Relaxed structures from a DFT study of As on O's site in GeO2 (P3121)

They can include metastable forms and reference structures, such as a clean host or a free molecule. Learned potentials proposed many of the starting structures, and made any amorphous part.

A periodic cell (1 As, 24 Ge and 47 O atoms, charge +7), relaxed in DD-RSH-CAM with forces of up to 0.10 eV/Å left:
72
Lattice="-4.9875 -8.6387 0 -9.9751 0 0 0 0 -11.3487" pbc="T T T"
Ge -3.476 -5.983 -11.277
Ge -6.166 -1.858 -11.338
O -1.841 -0.526 -10.926
O -3.881 -4.394 -10.783
O -6.721 -0.335 -10.831
O -8.971 -4.638 -10.743
Ge -3.405 -0.751 -10.341
O -11.173 -3.06 -10.122
O -6.103 -2.982 -10.054
O -13.658 -7.091 -9.972
Ge -12.812 -8.515 -9.597
Ge -10.166 -4.305 -9.554
O -8.734 -7.777 -9.53
Ge -4.548 -3.501 -9.504
O -3.783 -1.936 -9.202
O -8.89 -1.135 -9.071
O -11 -5.705 -9
O -11.899 -8.235 -8.141
O -9.361 -3.779 -8.108
As -8.196 -7.417 -8.016
O -4.383 -4.224 -7.95
Ge -8.682 -2.258 -7.812
O -7.063 -8.591 -7.67
Ge -11.359 -6.709 -7.695
O -7.542 -6.075 -7.212
O -9.63 -7.159 -7.007
O -7.246 -2.42 -6.962
Ge -5.704 -8.484 -6.573
O -4.792 -7.092 -6.595
Ge -3.844 -3.36 -6.594
O -9.914 -1.464 -6.586
O -2.158 -3.056 -6.53
O -12.129 -6.011 -6.342
O -4.633 -1.926 -6.136
Ge -8.639 -6.083 -5.791
Ge -6.294 -1.844 -5.662
Ge -13.612 -6.311 -5.535
Ge -11.115 -2.247 -5.468
O -9.264 -4.663 -5.153
O -4.169 -4.592 -5.248
O -1.544 -0.504 -5.102
O -6.739 -0.287 -5.122
O -8.27 -7.154 -4.555
O -6.408 -3.013 -4.389
O -13.605 -7.224 -4.112
O -10.82 -2.914 -3.962
Ge -5.242 -4.083 -3.787
Ge -12.599 -8.568 -3.677
Ge -7.509 -8.422 -3.703
Ge -10.061 -4.417 -3.61
O -5.912 -5.605 -3.486
O -8.602 -1.309 -3.321
O -11.132 -5.658 -3.238
O -3.57 -1.036 -3.243
O -6.457 -8.018 -2.454
O -4.295 -3.55 -2.476
O -11.633 -8.214 -2.312
O -8.982 -4.016 -2.221
Ge -5.854 -6.468 -1.977
Ge -8.47 -2.264 -1.918
Ge -3.515 -2.142 -1.923
Ge -11.089 -6.674 -1.81
O -9.389 -6.705 -1.441
O -6.848 -2.489 -1.414
O -1.957 -2.549 -1.412
O -4.315 -6.591 -1.298
O -6.88 -5.614 -0.892
Ge -8.54 -5.35 -0.855
O -9.384 -1.715 -0.59
O -11.812 -5.924 -0.467
O -4.399 -1.409 -0.436
Ge -10.991 -1.974 -0.084

A periodic cell (1 As, 24 Ge and 47 O atoms, charge +6, net moment 1 μB), relaxed in DD-RSH-CAM with forces of up to 0.19 eV/Å left:
72
Lattice="-4.9875 -8.6387 0 -9.9751 0 0 0 0 -11.3487" pbc="T T T"
Ge -3.523 -6.038 -11.321
Ge -6.19 -1.896 -11.291
O -1.934 -0.527 -11.007
O -8.941 -4.535 -10.752
O -3.988 -4.46 -10.841
O -6.684 -0.346 -10.812
Ge -3.45 -0.811 -10.309
O -11.151 -2.983 -10.131
O -13.621 -7.092 -9.973
O -6.125 -3.013 -10.002
Ge -12.729 -8.475 -9.549
O -8.94 -7.948 -9.527
Ge -10.133 -4.205 -9.547
Ge -4.559 -3.57 -9.512
O -3.708 -2.071 -9.215
O -11.002 -5.608 -9.068
O -8.804 -1.105 -9.088
As -8.026 -7.234 -8.261
O -11.768 -8.148 -8.142
O -9.386 -3.671 -8.084
O -4.39 -4.295 -7.956
O -6.98 -8.539 -7.946
Ge -11.203 -6.614 -7.725
Ge -8.8 -2.111 -7.725
O -9.446 -6.889 -7.13
O -7.385 -2.355 -6.846
Ge -5.944 -8.157 -6.567
O -4.541 -7.226 -6.647
Ge -3.856 -3.388 -6.616
O -10.04 -1.286 -6.628
O -7.131 -6.625 -6.517
O -2.186 -3.051 -6.512
O -12.008 -5.961 -6.358
O -4.682 -1.969 -6.194
Ge -13.5 -6.326 -5.589
Ge -8.58 -6.305 -5.597
Ge -6.309 -1.86 -5.63
Ge -11.156 -2.113 -5.543
O -4.16 -4.632 -5.271
O -9.076 -4.774 -5.085
O -1.718 -0.415 -5.136
O -6.62 -0.275 -5.08
O -6.371 -3.044 -4.36
O -8.745 -7.378 -4.304
O -13.475 -7.134 -4.101
O -10.686 -2.825 -4.093
Ge -5.246 -4.188 -3.815
Ge -12.523 -8.514 -3.682
Ge -10.019 -4.355 -3.691
Ge -7.682 -8.534 -3.639
O -5.96 -5.706 -3.539
O -11.16 -5.514 -3.251
O -8.54 -1.239 -3.331
O -3.6 -1.264 -3.224
O -6.594 -8.066 -2.438
O -4.338 -3.734 -2.438
O -11.565 -8.147 -2.317
O -8.989 -3.941 -2.245
Ge -5.926 -6.529 -1.998
Ge -11.087 -6.573 -1.857
Ge -3.561 -2.325 -1.87
Ge -8.481 -2.198 -1.933
O -9.404 -6.59 -1.454
O -1.964 -2.647 -1.409
O -6.893 -2.501 -1.367
O -4.401 -6.713 -1.292
O -6.893 -5.576 -0.938
Ge -8.544 -5.241 -0.884
O -9.433 -1.62 -0.651
O -11.88 -5.883 -0.527
O -4.427 -1.536 -0.42
Ge -11.02 -1.94 -0.124

A periodic cell (1 As, 24 Ge and 47 O atoms, charge +5), relaxed in DD-RSH-CAM with forces of up to 0.15 eV/Å left:
72
Lattice="-4.9875 -8.6387 0 -9.9751 0 0 0 0 -11.3487" pbc="T T T"
Ge -13.529 -6.171 -11.261
Ge -6.171 -1.94 -11.282
O -1.926 -0.558 -10.961
O -8.983 -4.552 -10.819
O -3.994 -4.586 -10.778
O -6.653 -0.395 -10.779
Ge -3.456 -0.855 -10.292
O -11.126 -3.008 -10.101
O -6.096 -3.084 -10.015
O -13.642 -7.233 -9.921
O -8.97 -7.986 -9.641
Ge -10.125 -4.265 -9.551
Ge -12.696 -8.581 -9.478
Ge -4.543 -3.638 -9.484
O -3.698 -2.135 -9.213
O -11.021 -5.663 -9.106
O -8.667 -1.298 -9.068
As -8.035 -6.938 -8.661
O -11.734 -8.178 -8.098
O -9.302 -3.828 -8.112
O -7.049 -8.145 -7.896
O -4.337 -4.315 -7.912
Ge -11.15 -6.635 -7.711
Ge -8.691 -2.288 -7.672
O -9.442 -6.783 -7.14
O -7.172 -2.562 -6.955
O -4.595 -7.21 -6.611
Ge -3.756 -3.361 -6.617
O -2.106 -2.966 -6.559
Ge -6.215 -7.658 -6.459
O -9.722 -1.496 -6.499
O -12.026 -5.952 -6.396
O -4.599 -1.962 -6.167
O -7.071 -6.221 -6.042
Ge -6.252 -1.929 -5.676
Ge -13.498 -6.32 -5.61
Ge -8.725 -6.219 -5.597
Ge -11.055 -2.01 -5.596
O -4.081 -4.602 -5.26
O -6.677 -0.354 -5.169
O -1.701 -0.302 -5.219
O -9.285 -4.712 -5.046
O -8.892 -7.405 -4.367
O -6.305 -3.035 -4.336
O -13.43 -7.143 -4.128
O -10.87 -2.727 -4.053
Ge -12.526 -8.563 -3.753
Ge -5.173 -4.184 -3.82
Ge -7.749 -8.498 -3.727
Ge -10.185 -4.249 -3.659
O -5.842 -5.712 -3.523
O -8.554 -1.259 -3.332
O -11.301 -5.422 -3.176
O -3.592 -1.258 -3.242
O -6.68 -8.028 -2.5
O -11.543 -8.172 -2.408
O -4.287 -3.73 -2.428
O -9.06 -3.903 -2.254
Ge -5.946 -6.544 -2.01
Ge -11.143 -6.594 -1.894
Ge -3.523 -2.307 -1.886
Ge -8.49 -2.191 -1.919
O -9.449 -6.579 -1.533
O -1.947 -2.657 -1.374
O -6.913 -2.524 -1.349
O -4.48 -6.821 -1.213
O -6.938 -5.568 -0.991
Ge -8.59 -5.238 -0.956
O -9.44 -1.584 -0.649
O -11.927 -6.028 -0.504
O -4.41 -1.581 -0.42
Ge -11.002 -1.956 -0.086

A periodic cell (1 As, 24 Ge and 47 O atoms, charge +4, net moment 1 μB), relaxed in DD-RSH-CAM with forces of up to 0.12 eV/Å left:
72
Lattice="-4.9875 -8.6387 0 -9.9751 0 0 0 0 -11.3487" pbc="T T T"
Ge -8.594 -6.299 -11.263
Ge -1.183 -1.999 -11.303
Ge -6.1 -1.63 -11.315
O -4.502 -4.947 -10.951
O -9.089 -4.744 -10.758
O -1.767 -0.475 -10.776
O -6.634 -0.209 -10.622
O -6.2 -3.088 -10.166
O -11.189 -3.066 -9.957
O -13.773 -7.297 -9.943
O -8.38 -7.186 -9.825
Ge -10.176 -4.346 -9.46
Ge -7.592 -8.637 -9.368
Ge -12.755 -8.515 -9.347
O -8.672 -1.289 -8.988
O -11.125 -5.668 -8.949
O -3.735 -1.191 -8.861
As -6.1 -3.909 -8.491
O -9.157 -3.868 -8.133
O -6.55 -8.431 -8.006
O -11.852 -8.144 -7.953
O -4.524 -3.639 -8.018
Ge -8.675 -2.314 -7.639
Ge -11.147 -6.639 -7.53
Ge -3.631 -2.226 -7.511
O -6.916 -2.579 -7.231
O -9.555 -6.912 -6.966
O -2.062 -2.63 -6.959
Ge -6.18 -7.653 -6.554
O -4.552 -7.205 -6.576
O -9.487 -1.73 -6.258
O -12.036 -5.929 -6.245
O -4.508 -1.608 -6.166
O -7.08 -6.305 -6.051
Ge -11.064 -2.073 -5.67
Ge -6.106 -1.932 -5.676
Ge -8.749 -6.315 -5.591
Ge -13.519 -6.29 -5.495
O -1.667 -0.366 -5.277
O -6.85 -0.502 -5.157
O -9.214 -4.764 -5.064
O -4.191 -4.759 -5.047
O -6.297 -3.128 -4.469
O -8.861 -7.472 -4.308
O -11.112 -2.964 -4.234
O -13.491 -7.228 -4.062
Ge -5.265 -4.328 -3.799
Ge -2.799 -0.048 -3.833
Ge -10.136 -4.295 -3.683
Ge -7.615 -0.002 -3.685
O -3.607 -1.473 -3.378
O -6.187 -5.671 -3.23
O -11.108 -5.595 -3.152
O -8.691 -1.228 -3.175
O -6.791 -8.285 -2.497
O -11.522 -8.267 -2.395
O -9.121 -3.836 -2.377
O -4.547 -3.775 -2.293
Ge -6.042 -6.852 -2.003
Ge -3.643 -2.334 -1.88
Ge -11.048 -6.704 -1.843
Ge -8.668 -2.28 -1.832
O -4.508 -7.118 -1.343
O -2.09 -2.658 -1.27
O -9.451 -6.957 -1.217
O -7.043 -2.427 -1.184
O -12.018 -6.105 -0.551
O -6.926 -6.004 -0.614
O -4.517 -1.585 -0.584
O -9.568 -1.706 -0.511
Ge -5.933 -4.374 -0.349
Ge -13.615 -6.389 -0.03

A periodic cell (24 Ge and 48 O atoms), relaxed in HSE06 with forces of up to 0.21 eV/Å left:
72
Lattice="-4.9875 -8.6387 0 -9.9751 0 0 0 0 -11.3487" pbc="T T T"
O -9.234 -4.772 -10.855
O -1.757 -0.455 -10.858
O -4.243 -4.751 -10.843
O -6.73 -0.433 -10.837
O -13.744 -7.359 -10.006
O -8.737 -7.362 -9.996
O -11.251 -3.055 -10.008
O -6.29 -3.058 -10.016
Ge -10.227 -4.356 -9.486
Ge -5.25 -4.343 -9.482
Ge -7.737 -0.023 -9.475
Ge -2.733 -0.027 -9.476
O -11.247 -5.66 -8.966
O -6.261 -5.658 -8.967
O -8.761 -1.331 -8.971
O -3.764 -1.317 -8.949
O -6.725 -8.262 -8.11
O -11.754 -8.248 -8.091
O -9.244 -3.934 -8.111
O -4.282 -3.91 -8.101
Ge -11.122 -6.712 -7.584
Ge -6.123 -6.714 -7.591
Ge -8.638 -2.391 -7.594
Ge -3.65 -2.387 -7.583
O -9.486 -6.964 -7.059
O -4.486 -6.94 -7.063
O -2.019 -2.651 -7.054
O -7.002 -2.622 -7.063
O -6.985 -6.066 -6.223
O -11.974 -6.041 -6.22
O -9.5 -1.734 -6.231
O -4.502 -1.735 -6.218
Ge -8.624 -6.295 -5.7
Ge -3.635 -6.28 -5.695
Ge -6.141 -1.966 -5.699
Ge -1.158 -1.979 -5.697
O -9.248 -4.755 -5.196
O -4.253 -4.741 -5.176
O -6.751 -0.426 -5.175
O -1.784 -0.444 -5.187
O -13.741 -7.341 -4.32
O -8.75 -7.339 -4.311
O -11.243 -3.034 -4.314
O -6.277 -3.03 -4.326
Ge -10.218 -4.34 -3.809
Ge -5.244 -4.323 -3.805
Ge -7.738 -0.011 -3.801
Ge -2.748 -0.013 -3.801
O -11.235 -5.641 -3.278
O -6.262 -5.627 -3.286
O -8.762 -1.313 -3.28
O -3.781 -1.298 -3.259
O -11.734 -8.239 -2.429
O -6.719 -8.24 -2.448
O -9.21 -3.93 -2.446
O -4.255 -3.911 -2.432
Ge -11.105 -6.707 -1.907
Ge -6.114 -6.702 -1.923
Ge -8.603 -2.387 -1.919
Ge -3.63 -2.38 -1.903
O -9.473 -6.97 -1.378
O -4.476 -6.932 -1.398
O -6.956 -2.595 -1.413
O -1.984 -2.623 -1.407
O -6.973 -6.058 -0.55
O -11.962 -6.047 -0.542
O -9.462 -1.765 -0.535
O -4.47 -1.749 -0.512
Ge -13.601 -6.287 -0.022
Ge -8.61 -6.301 -0.025
Ge -11.106 -1.987 -0.029
Ge -6.12 -1.97 -0.014

A periodic cell (24 Ge and 48 O atoms), relaxed in DD-RSH-CAM with forces of up to 0.17 eV/Å left:
72
Lattice="-4.9875 -8.6387 0 -9.9751 0 0 0 0 -11.3487" pbc="T T T"
Ge -5.663 -1.791 -10.973
O -9.217 -4.671 -10.897
O -1.849 -0.469 -10.907
O -4.256 -4.826 -10.793
O -6.62 -0.356 -10.746
O -8.693 -7.201 -10.121
O -11.213 -3.001 -10.052
O -13.709 -7.385 -10.045
O -6.114 -3.083 -9.866
Ge -3.076 -0.124 -9.719
Ge -10.23 -4.309 -9.56
O -4.325 -1.26 -9.642
Ge -7.7 -0.007 -9.487
Ge -5.234 -4.463 -9.424
O -6.279 -5.765 -9.008
O -11.231 -5.603 -9.031
O -8.683 -1.319 -8.987
O -7.147 -8.365 -8.255
O -9.298 -3.896 -8.172
O -11.853 -8.145 -8.062
O -4.189 -4.276 -8.044
Ge -6.405 -6.909 -7.727
Ge -8.69 -2.386 -7.656
Ge -11.229 -6.612 -7.649
O -4.809 -7.161 -7.054
O -7.143 -2.654 -6.969
O -9.696 -6.795 -6.94
Ge -3.776 -3.44 -6.645
O -2.138 -3.018 -6.59
O -7.143 -6.134 -6.37
O -12.286 -5.97 -6.434
O -9.636 -1.714 -6.392
O -4.643 -2.064 -6.149
Ge -3.831 -6.47 -5.855
Ge -8.701 -6.23 -5.669
Ge -11.113 -1.998 -5.603
Ge -6.29 -2.012 -5.642
O -4.317 -4.737 -5.375
O -1.777 -0.446 -5.251
O -6.774 -0.461 -5.14
O -9.132 -4.698 -5.033
O -13.73 -7.353 -4.398
O -8.74 -7.359 -4.369
O -6.34 -3.102 -4.298
O -10.911 -2.807 -4.114
Ge -7.698 -8.624 -3.876
Ge -12.674 -8.584 -3.761
Ge -5.236 -4.304 -3.827
Ge -9.963 -4.147 -3.615
O -6.055 -5.723 -3.403
O -3.592 -1.377 -3.417
O -11.103 -5.353 -3.176
O -8.51 -1.26 -3.076
O -11.643 -7.991 -2.55
O -4.106 -3.896 -2.631
O -6.728 -8.182 -2.527
O -8.905 -3.789 -2.318
Ge -6.08 -6.701 -1.963
Ge -3.511 -2.383 -2.019
Ge -11.071 -6.518 -1.918
Ge -8.334 -2.276 -1.652
O -4.483 -6.921 -1.387
O -9.454 -6.771 -1.439
O -1.932 -2.658 -1.412
O -6.798 -2.443 -0.976
O -4.397 -1.643 -0.795
O -6.968 -5.954 -0.709
O -11.998 -6.009 -0.567
O -9.481 -1.651 -0.52
Ge -8.561 -6.154 -0.109
Ge -1.128 -1.938 -0.06
Ge -13.596 -6.307 -0.024

A periodic cell (1 As, 24 Ge and 47 O atoms, charge +7), relaxed in HSE06 with forces of up to 0.13 eV/Å left:
72
Lattice="-4.9875 -8.6387 0 -9.9751 0 0 0 0 -11.3487" pbc="T T T"
Ge -3.475 -5.976 -11.27
Ge -6.193 -1.846 -11.342
O -1.815 -0.472 -10.921
O -6.734 -0.283 -10.859
O -3.902 -4.351 -10.837
O -8.945 -4.605 -10.728
Ge -3.4 -0.734 -10.343
O -11.206 -3.038 -10.076
O -6.169 -2.974 -10.029
O -13.712 -7.062 -9.923
Ge -12.844 -8.511 -9.592
O -8.742 -7.716 -9.568
Ge -10.188 -4.319 -9.547
Ge -4.577 -3.491 -9.51
O -3.806 -1.907 -9.165
O -11.048 -5.747 -9.05
O -8.928 -1.173 -9.103
O -11.925 -8.278 -8.101
O -9.361 -3.841 -8.069
As -8.161 -7.396 -8.035
O -4.395 -4.256 -7.953
Ge -8.657 -2.296 -7.823
O -7.025 -8.615 -7.737
Ge -11.363 -6.725 -7.688
O -7.485 -6.047 -7.199
O -9.608 -7.164 -7.002
O -7.173 -2.474 -7.016
O -4.751 -7.059 -6.67
Ge -5.669 -8.469 -6.596
Ge -3.828 -3.34 -6.613
O -2.114 -3.064 -6.595
O -9.858 -1.464 -6.559
O -12.082 -5.967 -6.313
O -4.584 -1.87 -6.134
Ge -8.626 -6.047 -5.78
Ge -6.276 -1.822 -5.682
Ge -13.596 -6.297 -5.531
Ge -11.109 -2.253 -5.465
O -9.274 -4.596 -5.176
O -4.165 -4.57 -5.241
O -6.746 -0.24 -5.171
O -1.552 -0.481 -5.119
O -8.335 -7.105 -4.483
O -6.439 -2.984 -4.375
O -13.652 -7.216 -4.091
O -10.885 -2.914 -3.921
Ge -5.267 -4.08 -3.771
Ge -12.61 -8.572 -3.689
Ge -7.539 -8.418 -3.692
Ge -10.099 -4.438 -3.607
O -5.966 -5.621 -3.495
O -8.646 -1.324 -3.368
O -11.174 -5.705 -3.257
O -3.617 -1.067 -3.28
O -6.475 -8.068 -2.407
O -4.281 -3.614 -2.436
O -11.625 -8.277 -2.295
O -8.986 -4.041 -2.219
Ge -5.845 -6.493 -1.963
Ge -8.474 -2.267 -1.935
Ge -3.502 -2.164 -1.926
Ge -11.081 -6.712 -1.792
O -9.352 -6.762 -1.44
O -1.921 -2.571 -1.417
O -6.827 -2.516 -1.449
O -4.267 -6.644 -1.323
O -6.833 -5.623 -0.817
Ge -8.52 -5.374 -0.836
O -9.344 -1.679 -0.565
O -11.776 -5.919 -0.43
O -4.403 -1.395 -0.442
Ge -10.974 -1.955 -0.065

A periodic cell (1 As, 24 Ge and 47 O atoms, charge +4, atomic moments summing to 0.9 μB), relaxed in r2SCAN with forces of up to 0.28 eV/Å left:
72
Lattice="-4.9875 -8.6387 0 -9.9751 0 0 0 0 -11.3487" pbc="T T T"
Ge -13.613 -6.319 -11.3
Ge -8.628 -6.279 -11.284
Ge -1.165 -1.959 -11.297
Ge -6.088 -1.538 -11.318
O -4.513 -4.836 -10.874
O -1.769 -0.361 -10.865
O -9.149 -4.663 -10.836
O -6.694 -0.06 -10.69
O -6.243 -3.009 -10.15
O -11.279 -3.001 -9.877
O -13.873 -7.22 -9.815
O -8.474 -7.113 -9.749
Ge -10.239 -4.352 -9.457
Ge -7.632 -8.613 -9.392
Ge -12.818 -8.513 -9.319
O -11.222 -5.728 -8.992
O -8.747 -1.351 -9.049
O -3.799 -1.23 -8.937
As -6.061 -3.99 -8.546
O -9.171 -3.977 -8.074
O -6.507 -8.505 -8.037
O -4.452 -3.758 -8.019
O -11.833 -8.264 -7.893
Ge -8.658 -2.366 -7.632
Ge -11.103 -6.704 -7.524
Ge -3.572 -2.28 -7.549
O -6.861 -2.611 -7.25
O -9.444 -6.994 -7.027
O -1.947 -2.708 -7.03
O -4.46 -7.169 -6.709
Ge -6.135 -7.622 -6.586
O -11.903 -5.919 -6.161
O -9.386 -1.697 -6.182
O -6.994 -6.183 -6.079
O -4.412 -1.607 -6.142
Ge -11.026 -2.076 -5.661
Ge -6.071 -1.913 -5.671
Ge -8.71 -6.255 -5.619
Ge -13.484 -6.263 -5.504
O -1.654 -0.333 -5.289
O -6.791 -0.404 -5.181
O -9.241 -4.66 -5.136
O -4.138 -4.665 -5.071
O -6.377 -3.096 -4.403
O -8.873 -7.38 -4.245
O -11.2 -2.928 -4.155
O -13.627 -7.237 -4.04
Ge -5.296 -4.351 -3.8
Ge -2.826 -0.049 -3.825
Ge -10.194 -4.32 -3.68
Ge -7.675 -0.026 -3.688
O -3.72 -1.502 -3.428
O -6.242 -5.754 -3.29
O -8.782 -1.324 -3.27
O -11.229 -5.659 -3.226
O -6.753 -8.425 -2.443
O -11.611 -8.345 -2.3
O -9.133 -3.963 -2.311
O -4.584 -3.839 -2.206
Ge -6.009 -6.918 -1.985
Ge -3.626 -2.337 -1.868
Ge -11.099 -6.721 -1.82
Ge -8.671 -2.334 -1.842
O -4.416 -7.141 -1.329
O -9.439 -7.037 -1.274
O -2.011 -2.709 -1.322
O -6.955 -2.433 -1.269
O -6.912 -6.041 -0.596
O -11.97 -5.982 -0.468
O -4.433 -1.5 -0.526
Ge -5.961 -4.306 -0.421
O -9.479 -1.672 -0.445

A periodic cell (1 As, 24 Ge and 47 O atoms, charge +4, atomic moments summing to 0.9 μB), relaxed in r2SCAN with forces of up to 0.29 eV/Å left:
72
Lattice="-4.9875 -8.6387 0 -9.9751 0 0 0 0 -11.3487" pbc="T T T"
Ge -13.574 -6.323 -11.333
Ge -8.604 -6.283 -11.282
Ge -1.166 -1.957 -11.3
Ge -6.073 -1.576 -11.285
O -4.434 -4.814 -10.929
O -1.778 -0.365 -10.857
O -9.114 -4.665 -10.827
O -6.663 -0.084 -10.677
O -6.254 -3.04 -10.116
O -13.856 -7.224 -9.85
O -11.273 -3.006 -9.886
O -8.486 -7.127 -9.753
Ge -10.229 -4.353 -9.467
Ge -7.654 -8.632 -9.39
Ge -12.811 -8.515 -9.331
O -11.208 -5.735 -9.016
O -8.762 -1.338 -9.047
O -3.816 -1.263 -8.951
As -6.108 -3.979 -8.489
O -9.179 -3.964 -8.073
O -6.547 -8.526 -8.017
O -4.489 -3.779 -7.975
O -11.843 -8.255 -7.894
Ge -8.685 -2.347 -7.629
Ge -11.11 -6.695 -7.536
Ge -3.602 -2.291 -7.544
O -6.883 -2.602 -7.245
O -9.449 -6.969 -7.033
O -1.977 -2.718 -7.022
O -4.471 -7.208 -6.699
Ge -6.153 -7.637 -6.58
O -11.926 -5.898 -6.188
O -9.423 -1.686 -6.181
O -6.995 -6.192 -6.062
O -4.426 -1.582 -6.144
Ge -11.062 -2.07 -5.655
Ge -6.08 -1.898 -5.67
Ge -8.72 -6.25 -5.613
Ge -13.497 -6.262 -5.519
O -1.676 -0.328 -5.278
O -6.832 -0.398 -5.206
O -4.191 -4.673 -5.116
O -9.226 -4.647 -5.133
O -6.383 -3.078 -4.399
O -8.904 -7.389 -4.253
O -11.209 -2.927 -4.15
O -13.611 -7.2 -4.029
Ge -5.304 -4.342 -3.808
Ge -2.839 -0.039 -3.813
Ge -10.178 -4.301 -3.676
Ge -7.675 -0.006 -3.691
O -3.723 -1.496 -3.415
O -6.257 -5.737 -3.278
O -11.203 -5.651 -3.234
O -8.782 -1.295 -3.25
O -6.767 -8.405 -2.432
O -11.561 -8.35 -2.338
O -9.119 -3.941 -2.31
O -4.558 -3.856 -2.234
Ge -5.992 -6.911 -1.989
Ge -3.623 -2.358 -1.868
Ge -11.052 -6.731 -1.848
Ge -8.654 -2.316 -1.829
O -4.395 -7.155 -1.351
O -9.384 -7.018 -1.306
O -1.998 -2.708 -1.333
O -6.947 -2.435 -1.251
O -6.869 -6.045 -0.564
O -11.918 -6.022 -0.478
O -4.422 -1.54 -0.508
Ge -5.946 -4.335 -0.38
O -9.479 -1.661 -0.438
